{"compound": "MgZnPt2O6", "space_group": "No. 146", "method": "hybrid DFT (HSE06)", "calculated density [g/cm^3]": 9.168, "nearest-neighbor distance averaged over all atoms [Å]": 1.994, "lattice constant a [Å]": 5.162, "cell length c [Å]": 13.56, "mean interatomic distance between magnesium and its 6 nearest neighbouring atoms [Å]": 2.070, "mean interatomic distance between zinc and its 6 nearest neighbouring atoms [Å]": 2.116}
{"compound": "TaNb3S8", "space_group": "No. 160", "method": "r2SCAN+D3(BJ)", "calculated density [g/cm^3]": 5.088, "nearest-neighbor distance averaged over all atoms [Å]": 2.455, "lattice constant a [Å]": 6.667, "cell length c [Å]": 18.21, "mean distance between the tantalum site and the 6 closest atoms [Å]": 2.462}
{"compound": "Ta3Sn", "space_group": "No. 63", "method": "DFT (r2SCAN)", "calculated density [g/cm^3]": 14.67, "nearest-neighbor distance averaged over all atoms [Å]": 2.803, "lattice constant a [Å]": 5.794, "lattice parameter b [Å]": 10.56, "cell length c [Å]": 4.897, "mean distance between the tantalum site and the 12 closest atoms [Å]": 2.977}
{"compound": "Y2NS", "space_group": "R3m", "method": "DFT (r2SCAN)", "calculated density [g/cm^3]": 5.183, "nearest-neighbor distance averaged over all atoms [Å]": 2.534, "lattice constant a [Å]": 3.594, "cell length c [Å]": 19.24, "mean distance between the yttrium site and the 3 closest atoms [Å]": 2.458}
{"compound": "CoCuAl2", "space_group": "No. 225", "method": "DFT (r2SCAN)", "calculated density [g/cm^3]": 6.077, "nearest-neighbor distance averaged over all atoms [Å]": 2.502, "lattice constant a [Å]": 5.778, "mean distance between the cobalt site and the 8 closest atoms [Å]": 2.502}
{"compound": "WMoRu4Ir2", "space_group": "Amm2", "method": "DFT (r2SCAN)", "calculated density [g/cm^3]": 15.71, "nearest-neighbor distance averaged over all atoms [Å]": 2.679, "lattice constant a [Å]": 4.351, "lattice parameter b [Å]": 5.486, "cell length c [Å]": 9.461, "mean distance between the iridium site and the 12 closest atoms [Å]": 2.718}
{"compound": "LaNiZnGa", "space_group": "No. 160", "method": "DFT (r2SCAN)", "calculated density [g/cm^3]": 6.972, "nearest-neighbor distance averaged over all atoms [Å]": 2.584, "lattice constant a [Å]": 4.233, "cell length c [Å]": 15.32, "mean distance between the gallium site and the 6 closest atoms [Å]": 2.525}
{"compound": "9R-ZnS", "method": "DFT (r2SCAN)", "calculated density [g/cm^3]": 4.132, "nearest-neighbor distance averaged over all atoms [Å]": 2.333, "lattice constant a [Å]": 3.808, "cell length c [Å]": 28.07, "mean distance between the zinc site and the 4 closest atoms [Å]": 2.334, "observed": "density = 4.13 g/cm³ (matraite (3R), calculated from cell for pure ZnS, X-ray), a = 3.82, c = 28.08 Å (9R)"}
{"compound": "GaAlNSb", "space_group": "No. 156", "method": "DFT (r2SCAN)", "calculated density [g/cm^3]": 5.336, "nearest-neighbor distance averaged over all atoms [Å]": 2.240, "lattice constant a [Å]": 3.125, "cell length c [Å]": 17.11, "mean distance between the antimony site and the 4 closest atoms [Å]": 3.038}
{"compound": "Ti2GaO", "space_group": "R3m", "method": "DFT (r2SCAN)", "calculated density [g/cm^3]": 5.920, "nearest-neighbor distance averaged over all atoms [Å]": 2.280, "lattice constant a [Å]": 2.904, "cell length c [Å]": 20.91, "mean distance between the oxygen site and the 6 closest atoms [Å]": 2.132}
{"compound": "Rh2LiSi2", "space_group": "No. 127", "method": "DFT (r2SCAN)", "calculated density [g/cm^3]": 6.680, "nearest-neighbor distance averaged over all atoms [Å]": 2.493, "lattice constant a [Å]": 6.988, "cell length c [Å]": 2.738, "mean distance between the lithium site and the 14 closest atoms [Å]": 2.867, "observed": "a = 6.981, c = 2.746 Å (X-ray diffraction)"}
{"compound": "La2Ni2GeP", "space_group": "No. 187", "method": "DFT (r2SCAN)", "calculated density [g/cm^3]": 6.837, "nearest-neighbor distance averaged over all atoms [Å]": 2.610, "lattice constant a [Å]": 4.081, "cell length c [Å]": 8.400, "mean distance between the germanium site and the 3 closest atoms [Å]": 2.356}
{"compound": "SrCdS2O8", "space_group": "No. 164", "method": "hybrid DFT (HSE06)", "calculated density [g/cm^3]": 3.707, "nearest-neighbor distance averaged over all atoms [Å]": 1.637, "lattice constant a [Å]": 5.234, "cell length c [Å]": 7.402, "mean distance between the cadmium site and the 6 closest atoms [Å]": 2.273}
{"compound": "Sc2SiGe", "space_group": "No. 6", "method": "DFT (r2SCAN)", "calculated density [g/cm^3]": 4.266, "nearest-neighbor distance averaged over all atoms [Å]": 2.639, "mean interatomic distance between silicon and its 2 nearest neighbouring atoms [Å]": 2.514, "mean interatomic distance between germanium and its 2 nearest neighbouring atoms [Å]": 2.514}
{"compound": "Sc6Sn2C", "space_group": "No. 225", "method": "DFT (r2SCAN)", "calculated density [g/cm^3]": 4.632, "nearest-neighbor distance averaged over all atoms [Å]": 2.444, "lattice constant a [Å]": 9.063, "mean distance between the carbon site and the 6 closest atoms [Å]": 2.227}
{"compound": "Cr2O", "space_group": "No. 164", "method": "DFT (r2SCAN)", "remark": "not the ground state; doubtful", "calculated density [g/cm^3]": 7.065, "nearest-neighbor distance averaged over all atoms [Å]": 2.037, "lattice constant a [Å]": 2.555, "cell length c [Å]": 4.989, "mean distance between the chromium site and the 3 closest atoms [Å]": 2.037}
{"compound": "CsLi2SbBr6", "space_group": "No. 148", "method": "DFT (r2SCAN)", "calculated density [g/cm^3]": 3.393, "nearest-neighbor distance averaged over all atoms [Å]": 2.833, "lattice constant a [Å]": 6.952, "cell length c [Å]": 26.24, "mean distance between the antimony site and the 6 closest atoms [Å]": 2.816}
{"compound": "Pd2In3", "space_group": "No. 164", "system": "ε_biax = -2.4% in the (0001) plane", "method": "DFT (r2SCAN)", "calculated density [g/cm^3]": 9.536, "nearest-neighbor distance averaged over all atoms [Å]": 2.738, "longest In bond length in the first coordination shell [Å]": 3.268}
{"compound": "Ag4Cu", "space_group": "No. 71", "method": "DFT (r2SCAN)", "calculated density [g/cm^3]": 10.16, "nearest-neighbor distance averaged over all atoms [Å]": 2.779, "lattice constant a [Å]": 2.885, "lattice parameter b [Å]": 3.878, "cell length c [Å]": 14.46, "mean distance between the copper site and the 12 closest atoms [Å]": 2.805}
{"compound": "Au5Cd", "space_group": "No. 189", "method": "DFT (r2SCAN)", "calculated density [g/cm^3]": 17.00, "nearest-neighbor distance averaged over all atoms [Å]": 2.927, "lattice constant a [Å]": 5.075, "cell length c [Å]": 4.804, "mean distance between the cadmium site and the 12 closest atoms [Å]": 2.936}
{"compound": "MgHg3Te4", "space_group": "No. 156", "method": "DFT (r2SCAN)", "calculated density [g/cm^3]": 6.719, "nearest-neighbor distance averaged over all atoms [Å]": 2.830, "lattice constant a [Å]": 4.629, "cell length c [Å]": 15.14, "mean distance between the mercury site and the 4 closest atoms [Å]": 2.845}
{"compound": "Zr4Se3S", "space_group": "No. 107", "method": "DFT (r2SCAN)", "calculated density [g/cm^3]": 6.515, "nearest-neighbor distance averaged over all atoms [Å]": 2.697, "lattice constant a [Å]": 5.144, "cell length c [Å]": 12.21, "mean interatomic distance between sulfur and its 6 nearest neighbouring atoms [Å]": 2.792, "mean interatomic distance between selenium and its 6 nearest neighbouring atoms [Å]": 2.837}
{"compound": "SrTiN2", "space_group": "No. 122", "method": "DFT (r2SCAN)", "calculated density [g/cm^3]": 4.359, "nearest-neighbor distance averaged over all atoms [Å]": 2.090, "lattice constant a [Å]": 5.610, "cell length c [Å]": 7.916, "mean interatomic distance between strontium and its 4 nearest neighbouring atoms [Å]": 2.587}
{"compound": "BiTlF6", "space_group": "No. 148", "method": "DFT (PBEsol)", "calculated density [g/cm^3]": 5.655, "nearest-neighbor distance averaged over all atoms [Å]": 2.184, "lattice constant a [Å]": 5.906, "cell length c [Å]": 15.38, "mean distance between the thallium site and the 6 closest atoms [Å]": 2.175}